First-principles data

Mo2IrCu in Pmm2, external pressure of 4 GPa | PBEsol | lattice constant a 2.693 Å | lattice constant b 4.340 Å | lattice constant c 4.736 Å | density 13.43 g/cm³ | mean distance to the nearest neighbour 2.667 Å | shortest distance from Ir to its first shell of neighbours 2.656 Å
InGaAs2 in Cm, -2.4% uniaxial strain along [100] | PBE | lattice constant a 21.44 Å | lattice constant b 4.262 Å | lattice constant c 7.296 Å | density 5.265 g/cm³ | mean distance to the nearest neighbour 2.524 Å | shortest distance from As to its first shell of neighbours 2.453 Å
Gd2Y2Fe3C6 in R-3m | PBE+U | lattice constant a 5.515 Å | lattice constant c 21.76 Å
rhombohedral Ni3S2, +1.5% biaxial strain parallel to (0001) | PBE | lattice constant a 5.809 Å | lattice constant c 7.066 Å | density 5.795 g/cm³ | mean distance to the nearest neighbour 2.281 Å | shortest distance from Ni to its first shell of neighbours 2.281 Å | longest distance from Ni to its first shell of neighbours 2.566 Å; vs measured: unstrained Ni3S2 (heazelwoodite, rhombohedral, R32): a = 5.746, c = 7.134 Å; unstrained Ni3S2 (heazlewoodite, R32): density 5.82 g/cm³ (measured specific gravity, natural mineral)
InAlTe2 in R-3m, uniaxially strained by +1.2% along [11-20] | PBE | lattice constant a 4.160 Å | lattice constant c 23.30 Å | density 5.619 g/cm³ | mean distance to the nearest neighbour 2.976 Å | shortest distance from Al to its first shell of neighbours 2.848 Å | longest distance from Al to its first shell of neighbours 2.871 Å
orthorhombic V2O5 in Pmmn, +1.5% biaxial strain parallel to (100) | r2SCAN | lattice constant a 3.515 Å | lattice constant b 11.76 Å | lattice constant c 4.337 Å | density 3.369 g/cm³ | mean distance to the nearest neighbour 1.696 Å | shortest distance from O to its first shell of neighbours 1.590 Å; vs measured: V2O5 (Pmmn): a = 11.493, b = 3.562, c = 4.369 Å (powder X-ray diffraction, on the paper's own axes); unstrained V2O5 (shcherbinaite, Pmmn): density 3.36 g/cm³ (synthetic)
CoAuSi2 in Pmn21, -2.4% uniaxial strain along [100] | PBE | lattice constant a 3.426 Å | lattice constant b 5.542 Å | lattice constant c 5.994 Å | density 9.106 g/cm³ | mean distance to the nearest neighbour 2.352 Å | shortest distance from Si to its first shell of neighbours 2.311 Å
Au10CdSn in C2 | PBEsol | lattice constant a 10.01 Å | lattice constant b 5.145 Å | lattice constant c 8.633 Å | density 17.11 g/cm³ | mean distance to the nearest neighbour 2.858 Å | β of the conventional cell 106.1 °
Mo4S5SeTe2 in P3m1, -1.5% biaxial strain in the (0001) plane | rev-vdW-DF2 | lattice constant a 3.224 Å | lattice constant c 25.84 Å | density 6.271 g/cm³ | mean distance to the nearest neighbour 2.471 Å | shortest distance from Mo to its first shell of neighbours 2.401 Å | longest distance from Mo to its first shell of neighbours 2.710 Å
RuMo4 in I4/mmm, external pressure of 3 GPa | PBE | lattice constant a 2.700 Å | lattice constant c 21.23 Å | density 10.41 g/cm³ | mean distance to the nearest neighbour 2.700 Å
Si2GeN4 in P21/m, -1.2% biaxial strain in the (100) plane | PBEsol | lattice constant a 7.774 Å | lattice constant b 2.929 Å | lattice constant c 7.679 Å | density 4.019 g/cm³ | mean distance to the nearest neighbour 1.741 Å | shortest distance from Si to its first shell of neighbours 1.726 Å
CaZrC4 in P-1 | PBEsol | lattice constant a 3.512 Å | lattice constant b 3.902 Å | lattice constant c 6.415 Å | density 3.921 g/cm³ | mean distance to the nearest neighbour 1.659 Å
BaSrTi2O6 in Fm-3m, -3% biaxial strain parallel to (111) | PBEsol | lattice constant a 7.779 Å | density 5.888 g/cm³ | mean distance to the nearest neighbour 2.097 Å | shortest distance from Ti to its first shell of neighbours 1.944 Å | longest distance from Ti to its first shell of neighbours 1.945 Å | strain normal to the (111) plane 1.909 %
CuAlTe2 in P3m1, +0.5% biaxial strain parallel to (0001) | PBEsol | lattice constant a 4.257 Å | lattice constant c 6.944 Å | density 5.267 g/cm³ | mean distance to the nearest neighbour 2.556 Å | shortest distance from Te to its first shell of neighbours 2.526 Å | longest distance from Te to its first shell of neighbours 2.731 Å; vs measured: unstrained CuAlTe2 (chalcopyrite, I-42d): density 5.5 g/cm³
Ta3Al5 in Pmmm | r2SCAN | lattice constant a 3.856 Å | lattice constant b 4.050 Å | lattice constant c 8.247 Å | density 8.738 g/cm³ | mean distance to the nearest neighbour 2.758 Å
TiNb2N3 in I4/mmm | PBE | lattice constant a 3.091 Å | lattice constant c 13.09 Å | density 7.323 g/cm³ | mean distance to the nearest neighbour 2.149 Å | shortest distance from N to its first shell of neighbours 2.111 Å | longest distance from N to its first shell of neighbours 2.232 Å
Rb4CdMn3F12 in Cmmm | PBE+U | lattice constant a 8.715 Å | lattice constant b 17.41 Å | lattice constant c 4.371 Å
LuAlO3 in C2/m, at 4 GPa | PBE | lattice constant a 11.23 Å | lattice constant b 3.109 Å | lattice constant c 6.726 Å | density 7.292 g/cm³ | mean distance to the nearest neighbour 1.951 Å | shortest distance from O to its first shell of neighbours 1.780 Å; vs measured: LuAlO3 (perovskite, Pnma) at ambient pressure: density 8.34 g/cm³ (single crystal)
TiSiC2 in P3m1, +2% biaxial strain in the (0001) plane | PBEsol | lattice constant a 3.242 Å | lattice constant c 10.44 Å | density 3.494 g/cm³ | mean distance to the nearest neighbour 1.945 Å | shortest distance from C to its first shell of neighbours 1.893 Å | longest distance from C to its first shell of neighbours 2.070 Å
TiVO3 in R-3 | PBE | lattice constant a 5.053 Å | lattice constant c 14.06 Å | density 4.705 g/cm³ | mean distance to the nearest neighbour 1.962 Å | shortest distance from V to its first shell of neighbours 2.062 Å | longest distance from V to its first shell of neighbours 2.064 Å
SnGeO4 in Cmmm | PBEsol | lattice constant a 6.451 Å | lattice constant b 6.561 Å | lattice constant c 3.058 Å | density 6.551 g/cm³ | mean distance to the nearest neighbour 1.929 Å | shortest distance from O to its first shell of neighbours 1.884 Å
TaNbC2 in P4/mmm, external pressure of 10 GPa | r2SCAN | lattice constant a 3.134 Å | lattice constant c 4.431 Å | density 11.37 g/cm³ | mean distance to the nearest neighbour 2.215 Å | shortest distance from C to its first shell of neighbours 2.215 Å | longest distance from C to its first shell of neighbours 2.216 Å
Cs2Rb4Fe2O5 in C2/m | PBE+U | lattice constant a 7.263 Å | lattice constant b 12.16 Å | lattice constant c 7.199 Å | β of the conventional cell 92.00 °
SrCaHf2O6 in P4/mmm | LDA | lattice constant a 5.725 Å | lattice constant c 4.047 Å | density 7.269 g/cm³ | mean distance to the nearest neighbour 2.191 Å | shortest distance from Ca to its first shell of neighbours 2.854 Å | longest distance from Ca to its first shell of neighbours 2.862 Å
Zn3InAlO6 in R3m | PBEsol | lattice constant a 3.299 Å | lattice constant c 41.71 Å | density 5.500 g/cm³ | mean distance to the nearest neighbour 1.976 Å
MoV4N5 in R-3m, external pressure of 8 GPa | PBEsol | lattice constant a 2.864 Å | lattice constant c 36.18 Å | density 7.170 g/cm³ | mean distance to the nearest neighbour 2.027 Å | mean distance from the Mo site to its 6 nearest neighbours 2.143 Å
Ag2PbTiO4 in P-3m1, external pressure of 4 GPa | LDA | lattice constant a 3.128 Å | lattice constant c 12.74 Å | density 8.223 g/cm³ | mean distance to the nearest neighbour 2.040 Å | mean distance from the Ti site to its 6 nearest neighbours 2.028 Å
ZrGe2SiO8 in Imm2, external pressure of 4 GPa | r2SCAN | lattice constant a 6.211 Å | lattice constant b 6.390 Å | lattice constant c 5.873 Å | density 5.593 g/cm³ | mean distance to the nearest neighbour 1.838 Å
W5GeSi2 in Ima2 | PBEsol | lattice constant a 4.948 Å | lattice constant b 9.659 Å | lattice constant c 9.672 Å | density 15.06 g/cm³ | mean distance to the nearest neighbour 2.515 Å | shortest distance from W to its first shell of neighbours 2.474 Å
Na4MnCu3F12 in Im-3m | PBE+U | lattice constant a 8.096 Å
PtV2P2Br2 in C2/m, uniaxially strained by +1% along [100] | PBE | lattice constant a 12.82 Å | lattice constant b 3.459 Å | lattice constant c 6.229 Å | density 6.447 g/cm³ | mean distance to the nearest neighbour 2.415 Å | shortest distance from V to its first shell of neighbours 2.308 Å
zinc-blende GaSb | PBEsol | lattice constant a 6.108 Å | density 5.581 g/cm³ | mean distance to the nearest neighbour 2.645 Å; vs measured: a = 6.094 Å (cubic, 298 K), density 5.613 g/cm³ (zincblende)